Computed values

When trigonal Zn3Se2Te in P-3m1 is calculated with PBE+D3(BJ), the volume is 20.2 Å³ per atom.

When trigonal WMo2ReS8 in P3m1 is calculated with PBE+D3(BJ), the volume is 17.2 Å³ per atom.

When 2H-tungsten ditelluride is calculated with GLLB-SC, the calculated band gap is 1.20 eV. Measurements on WTe2 (6-layer polytype, Pmn21) find a band gap of 0.03 eV (film, doped, 2 layers, 10 K, ARPES).

We ran r²SCAN on SrYCoO4 in Cmmm (Amm2 order with 67% unlike pairs) (remark: doubtful: it includes the strain energy of another functional's geometry) and found that its energy relative to the I4mm order is 47.73 meV/atom.

When Hf2AgCd in P4mm (+1.5% biaxial strain in the (001) plane) is calculated with PBEsol, the density of states within about 0.2 eV of the Fermi level is 0.328 states/eV per atom, the mean Fermi velocity is 5.312 10⁵ m/s, the energy relative to the unstrained cell is 2.314 meV/atom and the mean in-plane stress, positive in tension is 1.409 GPa.

We ran PBE on trigonal InAlSb2 in P3m1 and found that its volume is 33.2 Å³ per atom.

We ran PET-OMAD-S+D3(BJ) (machine-learned potential) on trigonal W4SSe7 in P3m1 and found that its volume is 18.5 Å³ per atom.

We ran PBE on orthorhombic MgCuF4 in Cmmm and found that its density is 3.920 g/cm³, its mean distance to the nearest neighbour is 2.008 Å, its lattice constant a is 6.573 Å, its lattice constant b is 6.655 Å, its lattice constant c is 3.173 Å and its mean distance from the Cu site to its 6 nearest neighbours is 2.049 Å.